HfWB2 in Amm2, #38 was studied in r2SCAN meta-GGA, where its volume equals 11 Å³/atom. Within SevenNet-l3i5 (machine-learned potential), Mg2HgZn3O6 in P3m1, #156 is found to have a volume of 13 Å³/atom. ordered PtI1.25Br0.75 in P1, #1 was studied in DFT (PBEsol), where its volume equals 30 Å³/atom. Mg3YZn4 in P4/mmm, #123 was studied in MS2 (remark: doubtful: it includes the strain energy of another functional's geometry), where its energy of formation equals -0.2 eV/atom. Within SCAN+rVV10, RbAgS in P-6m2, #187 is found to have a hole mass (harmonic mean over directions) of 0.380 m_e. Sc2AlGaN4 in C2/m was studied in HSE06 hybrid DFT, where its calculated band gap equals 2.3 eV. LaMnSi3 in I4mm was studied in HSE06 hybrid DFT, where its elastic constant C33 equals 159.5 GPa, its elastic constant C44 equals 47.21 GPa, its Poisson's ratio (Hill average) equals 0.265, its longitudinal speed of sound in a polycrystal equals 5.875 km/s, its transverse speed of sound in a polycrystal equals 3.324 km/s and its elastic Debye temperature equals 425.6 K. fergusonite lanthanum niobate in C2/c, #15 (+2.4% biaxial strain in (001), no Poisson relaxation) was studied in DFT (PBEsol), where its lowest optical phonon at the zone centre (negative if imaginary) equals 87.52 cm⁻¹, its mean electronic relative permittivity equals 4.763 and its long-wavelength refractive index (mean over directions) equals 2.183. As measured, unstrained LaNbO4 (C2/c) has a refractive index of 2.2 (at 589 nm, greatest principal value). Within r2SCAN meta-GGA, Sc2HfN in Immm, #71 is found to have a lattice constant a of 3.303 Å, a lattice constant b of 4.379 Å, a lattice constant c of 10.02 Å, a density of 6.469 g/cm³ and a mean distance to the nearest neighbour of 2.217 Å. Within MACE-MPA-0 (machine-learned potential), ordered Hg0.5Zn0.5Se0.25Te0.75 in P-4m2, #115 is found to have an energy of formation of -0.4 eV/atom. Rb2PtSe2 in Immm (+2.4% biaxial strain in the (100) plane) was studied in HSE06 hybrid DFT, where its volume equals 31 Å³/atom. Within DFT-LDA, ordered MoSSe0.5Te0.5 in P3m1, #156 is found to have a volume of 19 Å³/atom. Within PET-OMAD-S (machine-learned potential), MgZr2Rh in P4mm (+1.5% uniaxial strain along [110]) is found to have a volume of 19 Å³/atom. Within DFT-LDA, InAl3N3As in P3m1, #156 is found to have a calculated band gap of 0.0 eV. Within HSE06 hybrid DFT, TaZn5 in P-62m, #189 is found to have a calculated band gap of 0.0 eV. Sc6BiSb3Te2 in C2, #5 was studied in r2SCAN meta-GGA, where its density equals 5.909 g/cm³, its mean distance to the nearest neighbour equals 2.917 Å, its lattice constant a equals 7.228 Å, its lattice constant b equals 12.54 Å, its lattice constant c equals 7.229 Å and its β of the conventional cell equals 109.4 °. Within optB86b-vdW, yttrium indium oxide (YInO3) in Pnma, #62 (remark: doubtful: it includes the strain energy of another functional's geometry) is found to have an energy of formation of -2.8 eV/atom. Within PBEsol+SOC, RbFeS2 in C2/c, #15 is found to have a largest spin moment on one atom of 2.988 μB and a largest orbital moment on one atom, in size of 0.036 μB. In experiments on RbFeS2 (C2/c), the ordered moment is 1.8 μB (powder, for Fe, neutron diffraction). SrScGa in P4/nmm, #129 was studied in HSE06 hybrid DFT, where its calculated band gap equals 0.3 eV. PtPdSe4 in C2/m, #12 (-1.5% (100) biaxial strain) was studied in r2SCAN+D3(BJ)-ATM, where its density of states within about 0.2 eV of the Fermi level equals 0.282 states/eV per atom, its energy relative to the unstrained cell equals 4.563 meV/atom and its mean in-plane stress, positive in tension equals -2.417 GPa. Within r2SCAN meta-GGA, BeCdGeS3O in P1, #1 (+2% biaxial strain in (010), no Poisson relaxation) is found to have a lowest optical phonon at the zone centre (negative if imaginary) of 80.37 cm⁻¹, a mean electronic relative permittivity of 5.130 and a long-wavelength refractive index (mean over directions) of 2.265. Within DFT (PBEsol), ordered InP0.25As0.5Sb0.25 in P-4m2, #115 is found to have an energy of formation of -0.1 eV/atom. In2GaAlAs4 in R3m was studied in HSE06 hybrid DFT, where its volume equals 26 Å³/atom. CdHg5S2Se4 in P1, #1 (-0.5% (001) biaxial strain) was studied in Stillinger-Weber (force field) (remark: without LO-TO splitting), where its top optical phonon equals 346 cm-1. thortveitite (scandium disilicate) in C2/m, #12 was studied in HSE06+BSE, where its binding energy of the lowest direct exciton equals 1.154 eV, its energy of the lowest bright exciton equals 5.807 eV and its refractive index at 589 nm with excitons equals 1.878. When it is measured, the refractive index is 1.754 (at 589 nm, least principal value). Within DFT (PBEsol), ordered Mg0.4Cd0.4Zn0.2S in I-4m2, #119 is found to have a bulk modulus of 63 GPa. Within HSE06 hybrid DFT, HgSiPH in P3m1, #156 is found to have a calculated band gap of 1.4 eV. CuPN2 in I-42d, #122 (ε_[001] = -3.6%, uniaxial) was studied in HSE06+BSE, where its refractive index at 589 nm with excitons equals 2.421. CaLaCu in Cmcm, #63 (using the CaLaNi cell parameters) was studied in BEEF-vdW, where its density of states within about 0.2 eV of the Fermi level equals 1.292 states/eV per atom. Within DFT (PBEsol), La3MnN in P4/mmm, #123 is found to have a calculated band gap of 0.0 eV. Cd2SnSiAs4 in I-42m (+2.4% uniaxial strain along [100]) was studied in HSE06 hybrid DFT, where its volume equals 26 Å³/atom. Rb2AuCuSe2 in C2/m, #12 was studied in r2SCAN meta-GGA, where its lowest optical phonon at the zone centre (negative if imaginary) equals 25.73 cm⁻¹, its mean electronic relative permittivity equals 4.435 and its long-wavelength refractive index (mean over directions) equals 2.106.